Computed values

r2SCANh predicts that rock-salt KCl (Fm-3m) has an elastic constant C33 of 45.9 GPa, an elastic constant C44 of 6.6 GPa and an elastic constant C66 of 6.6 GPa. In experiments on it, the C44 is 6.31 GPa (cubic, single crystal, 298 K).

r²SCAN predicts that rock-salt EuSe has an elastic constant C33 of 123 GPa.

LDA predicts that CrLiGe₂O₆ (P2₁/c) has an elastic constant C33 of 173 GPa, an elastic constant C44 of 57.7 GPa and an elastic constant C66 of 62.7 GPa.

MS2 predicts that NaCl-type BaSe has an elastic constant C33 of 89.0 GPa, an elastic constant C44 of 16.3 GPa and an elastic constant C66 of 16.3 GPa.

revTPSS predicts that zinc-blende CdS has an elastic constant C33 of 66.6 GPa, an elastic constant C44 of 23.2 GPa and an elastic constant C66 of 23.2 GPa.

PBEsol gives AlTa₄C₃ MAX phase an elastic constant C33 of 436 GPa, an elastic constant C44 of 152 GPa and an elastic constant C66 of 170 GPa.

r2SCAN+D3 predicts that alpha-CaF₂ has an elastic constant C33 of 175 GPa, an elastic constant C44 of 36.4 GPa and an elastic constant C66 of 36.4 GPa. In the lab, it shows a C44 of 33.9 GPa (293 K) and a C66 of 33.8 GPa (fluorite, single crystal).

B3LYP predicts that hcp Y (P6₃/mmc) has an elastic constant C33 of 67.3 GPa, an elastic constant C44 of 24.1 GPa and an elastic constant C66 of 27.0 GPa. Experimentally, it has a C33 of 76.9 GPa (295 K, measured values compiled by Hearmon), a C44 of 25.13 GPa (α, hcp, single crystal, 300 K, adiabatic) and a C66 of 24.7 GPa (hexagonal, single crystal, 298 K).